First-principles data

At the PET-MAD-S 1.6 (machine-learned potential) level, GeHf2C2Sn (#156) shows a V/N of 18.5 Å³/atom.
Experiment gives unstrained BAs (zinc blende, F-43m) a highest zone-centre phonon of 697.7 cm⁻¹ (single crystal, Raman spectroscopy). At the LDA level, boron arsenide (#216) (using the BP cell parameters) (remark: without LO-TO splitting) shows a top zone-centre optical mode of 823 cm^-1.
Experiment gives Bi2O3 (Pccn) a = 4.955, b = 12.73, c = 5.585 Å (293 K, diffraction, on the paper's own axes). Experiment gives unstrained Bi2O3 (P21/c) a density of 9.33 g/cm³ (296.45 K). At the PBEsol level, ε-bismuth(III) oxide (#56) (+1% (100) biaxial strain) shows a lattice parameter b of 12.76 Å, a lattice constant c of 5.651 Å, a crystallographic density Dx of 8.793 g/cm3, an average nearest-neighbor distance ⟨dNN⟩ of 2.130 Å, a minimum distance from Bi to its nearest neighbors of 2.111 Å and a longest Bi–neighbour distance in the first coordination sphere of 2.551 Å.
According to PBE, CaF2-type nickel disilicide (under 1.5 GPa) has a frequency of the lowest Γ-point optical mode (negative values denote imaginary frequencies) of 302.9 cm^-1.